## K₂GaH₅ (No. 123)
vdW-DF3-opt1 results
remark: without LO-TO splitting
highest phonon wavenumber at q = 0 (without LO–TO splitting): 1415 cm-1

## CuHg2ScTe4 (Cm)
DFT (r2SCAN) results
electron effective mass m*: 0.11 mₑ

## MnO (No. 36)
DFT (r2SCAN) results
largest atomic spin magnetic moment: 4.079 μB
expt.: MnO (Fm-3m): ordered moment = 5 μB (for Mn, neutron diffraction)

## BaPdGe₃ (No. 107), -2% [110] uniaxial strain
MS0 results
theoretical VBM–CBM gap: 0.0 eV

## NaLiH2Se2 (P1)
HSEsol results
theoretical VBM–CBM gap: 3.6 eV

## Sc2S (P4/nmm), +1.5% biaxial strain in the (100) plane, other dimensions held
PET-OMat-S (machine-learned potential) results
remark: without LO-TO splitting
highest phonon wavenumber at q = 0 (without LO–TO splitting): 341 cm-1

## CoCu5 (P4/mmm)
PBEsol+SOC results
net magnetic moment μ: 0.3 μ_B/atom

## Ba₁₀CaLa (No. 139)
AM05 results
electronic DOS in a window of about ±0.4 eV centered on the Fermi energy: 1.205 states/eV per atom

## Rb₂LiIrBr₆ (No. 164), under biaxial strain of +1.2% in the (112̄0) plane
DFT (r2SCAN) results
lattice constant a: 7.454 Å
unit-cell edge length c: 6.520 Å
density: 4.534 g cm⁻³
average nearest-neighbor distance ⟨d_NN⟩: 2.748 Å
distance from bromine to the closest atom in its first coordination shell: 2.512 Å
maximum first-shell Br–neighbour separation r_max: 2.719 Å

## NbVF₆ (No. 139), +4.5% equibiaxial strain in (001), other strain components zero
DFT-PBEsol results
net magnetic moment μ: 0.0 μ_B/atom

## Ga₂NAs (No. 115)
DFT (r2SCAN) results
lowest optical-branch frequency at the BZ center (negative for an imaginary mode): 119.3 cm-1

## Mg₂SiSe₄ (No. 121)
DFT-PBEsol results
compression modulus: 29 GPa

## ZnAlSbTe (R3m)
DFT-PBEsol results
elastic constant C13: 28.92 GPa
elastic constant C33: 99.05 GPa
elastic constant C44: 23.60 GPa
ν (Hill average): 0.282
longitudinal wave speed c_L in a polycrystal: 4.196 km s⁻¹
shear sound speed (polycrystalline): 2.313 km s⁻¹

## Ca₂AlGaTa₂O₁₀ (No. 5)
DFT (r2SCAN) results
theoretical VBM–CBM gap: 4.4 eV

## Hf₂PdCu₂ (No. 139)
DFT-PBEsol results
remark: without LO-TO splitting
highest phonon wavenumber at q = 0 (without LO–TO splitting): 184 cm-1

## RhPt₃Zn₄ (No. 123), shear strain of +3% between the [100] and [001] directions
hybrid DFT (HSE06) results
theoretical VBM–CBM gap: 0.0 eV

## CaAu₂Si₂ (No. 139)
HISS results
electronic DOS in a window of about ±0.2 eV centered on the Fermi energy: 0.232 states/eV per atom

## CdHg₂Zn₂Te₅ (No. 160)
PET-MAD-S 1.6 (machine-learned potential) results
elastic constant C44: 15.15 GPa
ν (Hill average): 0.323
longitudinal wave speed c_L in a polycrystal: 3.126 km s⁻¹
shear sound speed (polycrystalline): 1.599 km s⁻¹
elastic-constant Debye temperature T_D: 167.0 K

## PdCuSb2 (P-3m1)
DFT-PBEsol results
elastic constant C13: 73.45 GPa
elastic constant C33: 176.2 GPa
elastic constant C44: 37.20 GPa
ν (Hill average): 0.363
longitudinal wave speed c_L in a polycrystal: 4.102 km s⁻¹
shear sound speed (polycrystalline): 1.904 km s⁻¹

## PtGe (No. 129)
DFT-PBEsol results
cell volume per atom: 16 Å^3/atom
expt.: PtGe (Pnma): volume = 16.08 Å³/atom (diffraction)

## B2 FeAl
MS-B86bl results
cell volume per atom: 12 Å^3/atom
expt.: volume = 12.32 Å³/atom (diffraction)

## Zn4SSe2Te (P4/mmm)
DFT (LDA) results
electronic DOS in a window of about ±0.2 eV centered on the Fermi energy: 0.317 states/eV per atom

## Ti2NbSn (Fm-3m)
r²SCAN+D3(BJ) results
electronic DOS in a window of about ±0.2 eV centered on the Fermi energy: 0.725 states/eV per atom
average Fermi velocity: 3.509 10⁵ m/s
direction-averaged ω_p: 3.890 eV
orientationally averaged ρλ figure of merit: 11.79 10⁻¹⁶ Ω m²

## MnCr₂Se₄ (No. 2)
hybrid DFT (HSE06) results
remark: doubtful
largest atomic spin magnetic moment: 4.543 μB